We ran rVV10 on CdCl2-type cobalt(II) chloride (uniaxially strained by -0.8% along [11-20]) (remark: without LO-TO splitting) and found that its highest optical phonon frequency at Γ is 249 1/cm.
When Fe2Pt3Pd3 [No. 115] is calculated with EAM (force field) (remark: without LO-TO splitting), the highest optical phonon frequency at Γ is 222 1/cm.
We ran PBEsol on ordered Ga0.25Al0.75N [No. 156] (uniaxially strained by +1.6% along [0001]) (remark: without LO-TO splitting) and found that its highest optical phonon frequency at Γ is 794 1/cm.
We ran PBE on hcp silver (remark: without LO-TO splitting) and found that its highest optical phonon frequency at Γ is 157 1/cm.
We ran EAM (force field) on ordered W0.5Mo0.5Al5 [No. 149] (remark: without LO-TO splitting) and found that its highest optical phonon frequency at Γ is 280 1/cm.
We ran GFN1-xTB (tight binding) on CTi3O8 [No. 156] (remark: without LO-TO splitting) and found that its highest optical phonon frequency at Γ is 1092 1/cm.
When SnSi3O8 [P2/m] (-1.5% uniaxial strain along [001]) is calculated with PBEsol (remark: without LO-TO splitting), the highest optical phonon frequency at Γ is 924 1/cm.
We ran PBEsol on anatase-type tin dioxide (remark: without LO-TO splitting) and found that its highest optical phonon frequency at Γ is 724 1/cm. As measured, SnO2 (rutile, P42/mnm) has a highest zone-centre phonon of 779.2 cm⁻¹ (powder, Raman).
We ran MACE-MPA-0 (machine-learned potential) on a sheet of PbSe (-1% biaxial strain in its plane) (remark: without LO-TO splitting) and found that its highest optical phonon frequency at Γ is 153 1/cm.
When ZnAg3 [No. 65] is calculated with revPBE (remark: without LO-TO splitting), the highest optical phonon frequency at Γ is 182 1/cm.
We ran PBE on Ag2Ga3 [No. 164] (remark: without LO-TO splitting) and found that its highest optical phonon frequency at Γ is 152 1/cm.
When diniobium carbide [No. 164] is calculated with MACE-MPA-0 (machine-learned potential) (remark: without LO-TO splitting), the highest optical phonon frequency at Γ is 550 1/cm.
We ran MACE-MPA-0+D3(BJ) (machine-learned potential) on Ca2ZrPbO6 [No. 123] (remark: without LO-TO splitting) and found that its highest optical phonon frequency at Γ is 797 1/cm.
We ran PBE on InAlS3 [No. 194] (under an applied pressure of 6 GPa) (remark: without LO-TO splitting) and found that its highest optical phonon frequency at Γ is 478 1/cm.
When β-NiMn (under an applied pressure of 10 GPa) is calculated with MEAM (force field) (remark: without LO-TO splitting), the highest optical phonon frequency at Γ is 340 1/cm.
When Sc2ZnPb [No. 123] (uniaxially strained by +3% along [100]) is calculated with PET-OMat-S (machine-learned potential) (remark: without LO-TO splitting), the highest optical phonon frequency at Γ is 215 1/cm.
When ordered In0.5Ga0.5N [No. 156] (under an applied pressure of 9 GPa) is calculated with WC (remark: without LO-TO splitting), the highest optical phonon frequency at Γ is 693 1/cm.
When a nanosheet of antimony(III) telluride (under an in-plane biaxial strain of +1.5%) is calculated with LDA (remark: without LO-TO splitting), the highest optical phonon frequency at Γ is 174 1/cm.
When ordered GeS0.5Se1.5 [No. 5] (uniaxially strained by +1.6% along [001]) is calculated with r2SCAN (remark: without LO-TO splitting), the highest optical phonon frequency at Γ is 364 1/cm.
We ran PET-OMAD-S (machine-learned potential) on ZrTa2N3 [No. 164] (remark: without LO-TO splitting) and found that its highest optical phonon frequency at Γ is 593 1/cm.
When Mg2ZrSnO6 [No. 87] is calculated with rigid-ion Morse (force field) (remark: without LO-TO splitting), the highest optical phonon frequency at Γ is 987 1/cm.
We ran MACE-MPA-0 (machine-learned potential) on V4Ni4PbSi3 [P-43m] (remark: without LO-TO splitting) and found that its highest optical phonon frequency at Γ is 322 1/cm.
We ran PET-OMat-S (machine-learned potential) on TiSn3S8 [No. 166] (remark: without LO-TO splitting) and found that its highest optical phonon frequency at Γ is 317 1/cm.
We ran rigid-ion Morse (force field) on ordered Ca0.5Sr0.5ZrO3 [No. 65] (remark: without LO-TO splitting) and found that its highest optical phonon frequency at Γ is 880 1/cm.
We ran EAM (force field) on AgCuAl2 [No. 187] (remark: doubtful: it relaxed to a cell whose proportions differ from the given one's by over 8%; without LO-TO splitting) and found that its highest optical phonon frequency at Γ is 275 1/cm.
When hafnium germanate [No. 119] is calculated with SevenNet-l3i5 (machine-learned potential) (remark: without LO-TO splitting), the highest optical phonon frequency at Γ is 699 1/cm.
When FeSi-type OsSi [P213] is calculated with PBEsol (remark: without LO-TO splitting), the highest optical phonon frequency at Γ is 479 1/cm.
When Ni4Ag3In3 [P2/m] is calculated with MACE-MPA-0 (machine-learned potential) (remark: without LO-TO splitting), the highest optical phonon frequency at Γ is 208 1/cm.
When ordered Rb0.5Li0.5TaO3 [No. 160] is calculated with SevenNet-l3i5 (machine-learned potential) (remark: without LO-TO splitting), the highest optical phonon frequency at Γ is 901 1/cm.
When IrCo3Si4 [No. 146] ((0001) biaxial strain, ε = -3%) is calculated with GFN1-xTB (tight binding) (remark: without LO-TO splitting), the highest optical phonon frequency at Γ is 429 1/cm.
We ran PBE on PtTiN2 [R-3m] (remark: without LO-TO splitting) and found that its highest optical phonon frequency at Γ is 494 1/cm.
When CSi7 [No. 160] is calculated with PBEsol (remark: without LO-TO splitting), the highest optical phonon frequency at Γ is 724 1/cm.